Simulation summary

Compound; Symmetry; System; Theory; Remark; Result; experiment
SbP5; Cm; -1.5% biaxial strain in the (001) plane; rev-vdW-DF2; -; volume 19.7 Å³ per atom; -
TlTaO₄; No. 13; -; GGA-PBEsol; -; bulk modulus 148 GPa; -
Sc₄CSeS₂; No. 2; -; GGA-PBEsol; -; energy of formation -1.66 eV per atom; -
HfGeN₂O; No. 9; -1.5% biaxial strain in the (001) plane, other dimensions held; TASK; -; mean electron mass 1.89 electron masses; -
ZrSn3Se8; P-3m1; -; r2SCAN+D3(BJ); -; theoretical band gap 0.41 eV; -
Lu₅BiTe₄; No. 71; on the lattice of Lu5BiSe4; optB88-vdW; doubtful; density of states within about 0.2 eV of the Fermi level 0.388 states/eV per atom; -
Y2InGa2Sb5; I4mm; -; r²SCAN; doubtful; density of states within about 0.2 eV of the Fermi level 0.409 states/eV per atom; -
CI5NS2; P-1; -; rev-vdW-DF2; doubtful: two programs disagree under rev-vdW-DF2; hole mass (harmonic mean over directions) 1.869 m_e; -
L12 Ag₃In; -; +2.4% uniaxial strain along [111]; LDA; -; volume 17.4 Å³ per atom; unstrained Ag3In (Pm-3m): volume = 17.79 Å³/atom (diffraction)
Hg₂SiSe₄; No. 121; on the lattice of Hg2SiS4; r²SCAN; -; "shear modulus (Hill average) 12.19 GPa; Young's modulus (Hill average) 34.07 GPa; elastic constant C11 74.77 GPa; elastic constant C12 37.45 GPa; elastic constant C13 52.51 GPa"; -
La₂IrO₅; No. 87; at 5 GPa; r²SCAN; -; "lattice constant a 9.039 Å; lattice constant c 5.596 Å; density 7.989 g/cm³; mean distance to the nearest neighbour 2.088 Å; shortest distance from Ir to its first shell of neighbours 1.923 Å; longest distance from Ir to its first shell of neighbours 1.923 Å"; -
Sc₂Mo₂BC₂; No. 1; -; OFR2; -; density of states within about 0.4 eV of the Fermi level 0.480 states/eV per atom; -
W₅Al₂C₃; No. 166; at 5 GPa; SevenNet-0 (machine-learned potential); -; volume 12.5 Å³ per atom; -
Mo7Co; R-3m; -; GGA-PBEsol; "not the ground state; without LO-TO splitting"; top optical phonon 238 cm⁻¹; -
ordered Ba₀.₂Sr₀.₈O; No. 12; -; GGA-PBEsol; -; hole mass (harmonic mean over directions) 1.386 m_e; -
Sc₂SeTe₂; No. 166; -; HSE; -; theoretical smallest direct gap 1.752 eV; -
NbTaCu₂Al₄; No. 5; -; r²SCAN; -; "density 7.031 g/cm³; mean distance to the nearest neighbour 2.640 Å; lattice constant a 5.295 Å; lattice constant b 15.89 Å; lattice constant c 8.569 Å; β of the conventional cell 90.00 °"; -
Co₃PdMn₂; No. 38; -; HSE; -; net moment 2.16 μB per atom; -
WSe₂F₂; No. 63; -; LDA; -; theoretical smallest direct gap 0.840 eV; -
AuAgF₆; No. 149; -; r²SCAN; -; "lattice constant a 5.098 Å; lattice constant c 5.148 Å; density 6.003 g/cm³"; -
Cd₃STe₂; No. 44; -1% biaxial strain in the (001) plane; SOGGA; -; volume 30.2 Å³ per atom; -
Na₆CdSn₂; No. 12; at 4 GPa; r²SCAN; -; "lattice constant a 9.698 Å; lattice constant b 5.250 Å; lattice constant c 8.677 Å; density 3.676 g/cm³; mean distance to the nearest neighbour 2.933 Å; shortest distance from Na to its first shell of neighbours 3.021 Å"; -
K3TeO3F3; R3; +3% biaxial strain in the (0001) plane; SOGGA11-X; -; theoretical band gap 6.66 eV; -
VSn2PtS8; P-3m1; on the lattice of VSn2PtSe8; r2SCAN+rVV10; -; theoretical band gap 0.00 eV; -